DFT results

DFT (PBEsol) predicts that CoPt (space group Pm-3m) (remark: without LO-TO splitting) has a maximum zone-center phonon frequency (no LO-TO splitting) of 209 1/cm.
DFT (PBEsol) gives Al1 As2 Ga2 Sb1 (space group P3m1) (under uniaxial strain of +0.5% in the [11-20] direction) (remark: without LO-TO splitting) a maximum zone-center phonon frequency (no LO-TO splitting) of 330 1/cm.
DFT (PBEsol) predicts that Ir1 Pt1 (space group R-3m) ((10-10) plane strained biaxially by -1.5%) (remark: without LO-TO splitting) has a maximum zone-center phonon frequency (no LO-TO splitting) of 218 1/cm.
MACE-MPA-0 (machine-learned potential) predicts that Ag3 Na5 O4 (space group I4/mmm) (remark: without LO-TO splitting) has a maximum zone-center phonon frequency (no LO-TO splitting) of 521 1/cm.
DFT (PBEsol) predicts that a sheet of SnO (remark: doubtful: it relaxed to a cell whose proportions differ from the given one's by over 8%; without LO-TO splitting) has a maximum zone-center phonon frequency (no LO-TO splitting) of 593 1/cm.
SevenNet-l3i5 (machine-learned potential) gives CrMoC (space group P3m1) (remark: without LO-TO splitting) a maximum zone-center phonon frequency (no LO-TO splitting) of 632 1/cm.
DFT (PBE) gives CdZnTe2 (space group R3m) (-2.4% biaxial strain in the (0001) plane) (remark: without LO-TO splitting) a maximum zone-center phonon frequency (no LO-TO splitting) of 167 1/cm.
rev-vdW-DF2 predicts that h-BN (space group P63/mmc) (-0.75% biaxial strain in the (0001) plane) (remark: without LO-TO splitting) has a maximum zone-center phonon frequency (no LO-TO splitting) of 1387 1/cm. When unstrained BN (hexagonal, AA' stacking, P63/mmc) is measured, the highest zone-centre phonon is 1367 cm⁻¹ (infrared spectroscopy).
r2SCAN meta-GGA predicts that B2 NiAl (space group Pm-3m) (remark: without LO-TO splitting) has a maximum zone-center phonon frequency (no LO-TO splitting) of 310 1/cm.
PET-OMat-S (machine-learned potential) gives Co2RuPd2Si5 (space group P4mm) (remark: without LO-TO splitting) a maximum zone-center phonon frequency (no LO-TO splitting) of 402 1/cm.
PET-OMAD-S (machine-learned potential) gives Ga1 In2 N4 Y1 (space group I4/mmm) (remark: without LO-TO splitting) a maximum zone-center phonon frequency (no LO-TO splitting) of 577 1/cm.
DFT (PBEsol) predicts that rock-salt GeC (space group Fm-3m) (-3% biaxial strain in the (001) plane) (remark: without LO-TO splitting) has a maximum zone-center phonon frequency (no LO-TO splitting) of 367 1/cm.